Simulation summary

According to GW (G₀W₀@r2SCAN), neutral Se on the S site (SeS) in FeSeS (P2_1/c) (supercell of 24 atoms) has a computed max. energy gap near E_F of 1.425 eV and a computed E_LUMO − E_HOMO of 1.425 eV.
According to r2SCAN+D3(BJ)-ATM, a P-on-S substitution (PS) (site 1 of 7) in In8SeS7 (Pm) (1 out of 14) has a computed max. energy gap near E_F of 1.008 eV and a computed E_LUMO − E_HOMO of 0.000 eV.
At the DFT-HSE06 level, a Cl-on-Se substitution (ClSe) (site 2 of 3) in MgCd7Se6Te2 (C2) (1 out of 18) shows a computed max. energy gap near E_F of 1.395 eV and a computed E_LUMO − E_HOMO of 0.000 eV.
According to DD-PBE0, ilmenite NiTiO3 (remark: not the ground state) has a computed max. energy gap near E_F of 2.785 eV, a computed E_LUMO − E_HOMO of 2.785 eV and a maximum local spin moment of 1.649 μ_B. In the lab, it shows an ordered moment of 2.2 μB (trigonal, for Ni, 4.2 K).
At the evGW0@PBEsol level, Zn2Ti3O8 (C2/m) shows a computed max. energy gap near E_F of 4.795 eV and a computed E_LUMO − E_HOMO of 4.795 eV.
According to DFT-HSE06, a neutral Ag-on-Pb antisite (site 1 of 2) in LiAgPb2Cl6 (R3) (40-atom cell) (remark: doubtful: the run may have ended in a false, metastable or unconverged electronic or spin state) has a computed max. energy gap near E_F of 4.249 eV and a computed E_LUMO − E_HOMO of 0.000 eV.
According to N12, 2H delafossite AgAlO2 has a computed max. energy gap near E_F of 1.760 eV and a computed E_LUMO − E_HOMO of 1.760 eV. Experimentally, AgAlO2 (Pna21) has a band gap of 2.95 eV (powder).
According to HISS, a neutral O vacancy (site 3 of 5) in Bi3NbO7 (C2221) (44-atom cell) (remark: doubtful) has a computed max. energy gap near E_F of 1.571 eV.
At the v2-sregTM level, a Pb-on-Al substitution (PbAl) (site 6 of 6) in Al8P7As (Amm2) (1 out of 16) shows a computed max. energy gap near E_F of 0.985 eV and a computed E_LUMO − E_HOMO of 0.000 eV.
At the HISS level, As2SSe2 (C2/m) shows a computed max. energy gap near E_F of 1.360 eV and a computed E_LUMO − E_HOMO of 1.360 eV. Measurements on As2SSe2 (amorphous) find an optical gap of 1.62 eV (298 K, photon energy where absorption coefficient is about 8 cm-1, optical transmission).
According to HLE17, a neutral missing Te atom (VTe) in In2TeS4 (I4/m) (supercell of 28 atoms) (remark: doubtful: the moment doesn't fit the electron count, so bands are partly filled on this k-mesh) has a computed max. energy gap near E_F of 1.923 eV and a computed E_LUMO − E_HOMO of 0.000 eV.
At the DFT-PBEsol level, Ga3AlP4 (I212121) shows a computed max. energy gap near E_F of 1.459 eV and a computed E_LUMO − E_HOMO of 1.459 eV.
According to DFT-HSE06, a neutral missing S atom (VS) (site 3 of 3) in Hg3Zn5S3Se5 (P3m1) (supercell of 48 atoms) has a computed max. energy gap near E_F of 0.995 eV and a computed E_LUMO − E_HOMO of 0.995 eV.
At the MN15 level, a Hg-on-Cd substitution (HgCd) in Mg2CdSe2Te (Cm) (1 out of 6) shows a computed max. energy gap near E_F of 3.812 eV and a computed E_LUMO − E_HOMO of 3.812 eV.
According to DFT-HSE06, a Te-on-Sn substitution (TeSn) (3-fold site) in Sn3O4 (P2_1/c) (1 out of 12) has a computed max. energy gap near E_F of 1.571 eV and a computed E_LUMO − E_HOMO of 1.571 eV. In the lab, Sn3O4 (P21/c) shows a band gap of 2.46 eV (powder, nanostructure, UV-vis diffuse reflectance).
According to rVV10, a neutral missing Hf atom (VHf) in HfSnS4 (C2/m) (supercell of 36 atoms) has a computed max. energy gap near E_F of 0.251 eV and a computed E_LUMO − E_HOMO of 0.251 eV.
According to DD-PBE0, Ca2Al2O5 (Ima2) has a computed max. energy gap near E_F of 6.658 eV and a computed E_LUMO − E_HOMO of 6.658 eV.
According to DFT-HSE06, a Hg-on-Cd substitution (HgCd) in CdZn2Te3 (Cc) (1 out of 6) has a computed max. energy gap near E_F of 1.800 eV and a computed E_LUMO − E_HOMO of 1.800 eV.
According to DFT-HSE06, a Hg-on-In substitution (HgIn) (site 6 of 6) in In8P3As5 (Cm) (1 out of 16) has a computed max. energy gap near E_F of 0.365 eV and a computed E_LUMO − E_HOMO of 0.000 eV.
According to optPBE-vdW, a neutral missing Bi atom (VBi) (site 1 of 2) in Bi2Se3 (P2_1/m) (supercell of 40 atoms) has a computed max. energy gap near E_F of 0.883 eV and a computed E_LUMO − E_HOMO of 0.000 eV. In experiments on undoped Bi2Se3 (tetradymite, R-3m), the band gap is 0.27 eV (298 K).
At the SOGGA level, K2SnSeTe (P2_1/m) shows a computed max. energy gap near E_F of 0.799 eV and a computed E_LUMO − E_HOMO of 0.799 eV.
At the DD-RSH-CAM level, Rh substituting for Ni in NiO (R-3m) (1 in 14) (remark: doubtful) shows a computed max. energy gap near E_F of 1.478 eV. Measurements on undoped NiO (R-3m) find a band gap of 4.0 eV (powder, O K-edge x-ray emission and absorption).
At the r2SCANh level, Ga3Al3AsSb5 (Pm) shows a computed max. energy gap near E_F of 1.111 eV and a computed E_LUMO − E_HOMO of 1.111 eV.
At the DFT-HSE06 level, Lu2ZnO4 (C2/m) shows a computed max. energy gap near E_F of 4.423 eV and a computed E_LUMO − E_HOMO of 4.423 eV.